formula & space group & case & theory & remark & volume [Å³ per atom] & expt. \\
\hline
Ni2RuSi8Ti & P2/m & under 4 GPa & PET-OMat-S (machine-learned potential) & - & 14.2 & - \\
Cd2IP & R3m & (0001) biaxial strain, ε = +0.75% & PBEsol & - & 31.1 & - \\
orthorhombic lutetium chromite & - & - & PET-OMat-S (machine-learned potential) & not the ground state & 11.0 & - \\
Al2BaHfO6 & I-42m & - & PBEsol & - & 10.7 & - \\
NbO8TaZr2 & P-4m2 & - & PBEsol & - & 10.7 & - \\
lanthanum stannate & Fd-3m & - & PET-OMAD-S (machine-learned potential) & - & 14.0 & - \\
ClFPb & F-43m & - & LDA & - & 21.9 & ClFPb (P4/nmm): volume = 20.32 Å³/atom (diffraction) \\
CsCl-type rhodium aluminide & - & - & r²SCAN & - & 13.2 & - \\
S5TaV & I4mm & - & PET-MAD-S 1.6 (machine-learned potential) & - & 31.6 & - \\
cubic elpasolite F6KRb2V & - & - & PBEsol & - & 17.3 & volume = 17.36 Å³/atom (diffraction) \\
tungstia & P4/nmm & - & r²SCAN & - & 13.9 & volume = 13.83 Å³/atom (diffraction) \\
HfO8Si2Zr & P1 & - & PBE & - & 23.5 & - \\